First-principles data

Formula & Symmetry & Functional & Result & measured \\
\hline
Cs2W3O9(TeO3) & P63 & vdW-DF2 & C$_{33}$ 48.9 GPa; C$_{44}$ 18.7 GPa; C$_{66}$ 38.1 GPa & - \\
alpha-caesium chloride & Pm-3m, no. 221 & MS2 & C$_{33}$ 36.1 GPa; C$_{44}$ 8.0 GPa; C$_{66}$ 8.0 GPa & C44 = 8.07 GPa \\
calcite calcium carbonate & - & PBE+D3 & C$_{33}$ 84.8 GPa; C$_{44}$ 34.1 GPa; C$_{66}$ 45.8 GPa & C33 = 84.3 GPa (calcite, single crystal), C44 = 33.5 GPa (calcite), C66 = 43.3 GPa (calcite, single crystal) \\
xenotime holmium(III) phosphate & - & r²SCAN0 & C$_{33}$ 412 GPa; C$_{44}$ 85.0 GPa; C$_{66}$ 19.9 GPa & - \\
rock-salt RbF & Fm-3m & r²SCAN0 & C$_{33}$ 66.4 GPa; C$_{44}$ 9.6 GPa; C$_{66}$ 9.6 GPa & C44 = 9.1 GPa (rock salt, single crystal) \\
potassium fluoride & Fm-3m, no. 225 & r2SCAN & C$_{33}$ 76.7 GPa & - \\
hcp technetium & P6$_{3}$/mmc, no. 194 & vdW-DF-cx & C$_{33}$ 590 GPa; C$_{44}$ 138 GPa; C$_{66}$ 140 GPa & - \\
NaCrSi2O6 & C2/c & LDA & C$_{33}$ 287 GPa; C$_{44}$ 65.9 GPa; C$_{66}$ 102 GPa & - \\
orthorhombic ZnSb & Pbca & optB86b-vdW & C$_{33}$ 90.1 GPa; C$_{44}$ 19.0 GPa; C$_{66}$ 31.5 GPa & - \\
AlB2-type hafnium diboride & - & r²SCAN+rVV10 & C$_{33}$ 463 GPa; C$_{44}$ 274 GPa; C$_{66}$ 281 GPa & - \\
cubic rubidium tetrahydridoborate & F-43m, no. 216 & vdW-DF2 & C$_{33}$ 36.0 GPa; C$_{44}$ 5.0 GPa; C$_{66}$ 5.0 GPa & - \\
antifluorite diberyllium boride & - & rVV10 & C$_{33}$ 263 GPa; C$_{44}$ 138 GPa; C$_{66}$ 138 GPa & - \\
rock-salt zirconium(III) nitride & Fm-3m, no. 225 & revPBE & C$_{33}$ 507 GPa; C$_{44}$ 115 GPa; C$_{66}$ 115 GPa & C44 = 138 GPa (295 K, neutron scattering) \\
cubic cadmium difluoride & - & SCAN & C$_{33}$ 192 GPa; C$_{44}$ 25.5 GPa; C$_{66}$ 25.5 GPa & C44 = 21.8 GPa \\
half-Heusler zirconium nickel stannide & F-43m, no. 216 & LAK & C$_{33}$ 239 GPa; C$_{44}$ 68.4 GPa; C$_{66}$ 68.4 GPa & - \\
1T-titanium(IV) selenide & P-3m1, no. 164 & BEEF-vdW & C$_{33}$ 9.9 GPa; C$_{44}$ 4.0 GPa; C$_{66}$ 37.0 GPa & C33 = 39 GPa, C44 = 14.3 GPa, C66 = 39 GPa (trigonal, single crystal, inelastic neutron scattering) \\